Computed values

Crystal	Space group	System	Theory	Result	measured
Rb2Te3	Cmc21	-	r2SCAN+rVV10	magnetic moment per atom 0.00 Bohr magnetons per atom	-
CsNaMnAs2O6	P21/c	neutral V_O	r2SCAN+U	total magnetic moment change ΔM upon vacancy formation 0.00 μ_B	-
ordered W0.5Mo0.5SeS	Pmma	-	hybrid DFT (HSE06)	calculated E_gap 1.32 eV	W0.5Mo0.5SeS (alloy, P63/mmc): optical gap 1.74 eV (nanostructure, UV-Vis absorbance)
GeSi11As	Cm	-	hybrid DFT (HSE06)	calculated minimum vertical gap between the valence and conduction bands 0.82 eV; calculated SOC-corrected band gap 0.71 eV; crystal density 2.82 g/cm³; E_hull (compound itself excluded from the hull) 34 meV atom⁻¹	-